Simulation summary

compound & symmetry & system & functional & remark & volume [Å³ per atom] & lab value \\
\hline
InAlO3 & P63/mmc & - & PET-OMat-S (machine-learned potential) & - & 11.2 & - \\
NbTiHfN₃ & P3̄m1, no. 164 & P3̄m1 ordered phase, 33% dissimilar pairs & PBEsol & - & 10.4 & - \\
TiO2-II & Pbcn & - & rigid-ion Morse (force field) & - & 10.4 & TiO2 (P42/mnm): volume = 10.41 Å³/atom (diffraction) \\
MgCd3Se2Te2 & P3m1 & - & SevenNet-0 (machine-learned potential) & - & 32.3 & - \\
Ru₂Mo₂CAs₃ & P3m1, no. 156 & - & r2SCAN & - & 14.2 & - \\
Zn₂MgS₃ & P3m1, no. 156 & at 2 GPa & PBE & - & 20.6 & - \\
Lu₄As₃P & Pm3̄m, no. 221 & - & PBE & doubtful & 22.6 & - \\
open-framework Si (Si24) & Cmcm & - & spline MEAM (force field) & - & 21.0 & Si (Fd-3m): volume = 20.02 Å³/atom (diffraction) \\
ZrHf₃O₈ & P1, no. 1 & - & SevenNet-l3i5+D3(BJ) (machine-learned potential) & - & 11.6 & - \\
CuNiRh & I4mm, no. 107 & ε_biax = +2% in the (001) plane & PBE & - & 12.6 & - \\
Au2WS4 & P-42m & - & PBE+D3(BJ) & - & 24.0 & - \\
TiHf₂S₆ & C2/m, no. 12 & ε_biax = -1% in the (001) plane & LDA & - & 19.2 & - \\
PtGe₂ & P6/mmm, no. 191 & - & PBE & - & 17.4 & PtGe2 (Pnnm): volume = 17.39 Å³/atom (diffraction) \\
fcc In & - & - & PBE & - & 27.5 & In (I4/mmm): volume = 26.02 Å³/atom (diffraction) \\
Ta₂N & P3̄m1, no. 164 & - & r2SCAN & - & 13.4 & - \\
LaSbIn₂O₆ & P3̄m1, no. 164 & - & MACE-MPA-0+D3(BJ) (machine-learned potential) & - & 15.2 & - \\